## AlInO3 (P63/mmc)
HSE06@PBE results
calculated E_g: 4.0 eV

## GeSiCSn (R3m), (11-20) surface, 7.5 Å film
GGA-PBE results
calculated E_g: 0.2 eV

## half-Heusler HfNiSn (F-43m)
GGA-PBE results
calculated E_g: 0.4 eV
experiment: band gap 0.49 eV (roughly, above 200 K, from the activation of conduction, on a single crystal)

## ThRhGa (P-62m), (10-10) surface, 12.3 Å film
GGA-PBEsol results
calculated E_g: 0.0 eV

## chalcostibite CuS2Sb(100) (Pnma), t_film = 12.0 Å
GGA-PBEsol results
calculated E_g: 0.3 eV
experiment: bulk CuS2Sb (Pnma): band gap 1.5 eV

## Be2Cd3S4Te(100) (I-4m2), t_film = 5.8 Å
PBE+D3(BJ) results
calculated E_g: 0.0 eV

## AsBaFZn(100) (P4/nmm), t_film = 8.4 Å
r²SCAN+rVV10 results
calculated E_g: 1.3 eV

## GeLi2O3(100) (Cmc21), t_film = 4.8 Å
HSE06@PBE results
calculated E_g: 5.5 eV
experiment: bulk GeLi2O3 (Cmc21): optical gap 6.0 eV

## LiZnP, (110) film, about 8 Å thick
HSE06@PBE results
calculated E_g: 2.0 eV

## As3GaIn2(11-20) (P3m1), t_film = 8.4 Å
GGA-PBEsol results
calculated E_g: 1.0 eV

## GaAl3S6 (Cm), (010) surface, 3.6 Å film
HSE06@PBE results
calculated E_g: 2.7 eV

## BaNCSCl (P21/m), (010) surface, 6.9 Å film
PBE0@PBE results
calculated E_g: 5.7 eV

## BiSb3Sn2Te8 (Pm)
PBE0@PBE results
remark: doubtful: the step to a band edge, which was taken from another method's bands, may not hold here
calculated E_g: 1.0 eV

## As2Se3 (P21/c)
HSEsol results
calculated E_g: 1.5 eV
experiment: band gap 2.1 eV (crystalline)

## ZrS2 (P21/c), (001) surface, 12.4 Å film
GGA-PBEsol results
calculated E_g: 1.0 eV
experiment: bulk ZrS2 (phase not stated): band gap 1.7 eV (bulk)

## SeTe11(001) (C2), t_film = 17.7 Å
revPBE results
calculated E_g: 0.0 eV

## Ge4S2SeTe (Pm), isolated sheet, 2 layers thick
LDA results
calculated E_g: 0.9 eV

## In4NP3(11-20) (R3m), t_film = 10.2 Å
PBE0 results
calculated E_g: 1.8 eV

## alpha-OSn, isolated sheet, 3 layers thick
optB88-vdW results
calculated E_g: 0.9 eV
experiment: OSn (P4/nmm): optical gap 4.2 eV (nanostructure, 1 layer, electron energy-loss onset)

## CsKNO8I (I-4m2)
GGA-PBEsol results
calculated E_g: 0.0 eV

## NbSe7Ta2TeV, isolated sheet
HSE06 results
calculated E_g: 0.0 eV

## O5Ta2(110) (Cmmm), t_film = 11.0 Å
PBE0@PBE results
calculated E_g: 5.0 eV
experiment: bulk O5Ta2 (phase not stated): band gap 4.0 eV

## monoclinic O2Zr(010) (P21/c), t_film = 5.2 Å
GGA-PBEsol results
calculated E_g: 2.2 eV
experiment: bulk O2Zr (P21/c): band gap 5.5 eV

## Al3Cu3Ru4(100) (C2/m), t_film = 7.3 Å
r²SCAN results
calculated E_g: 0.0 eV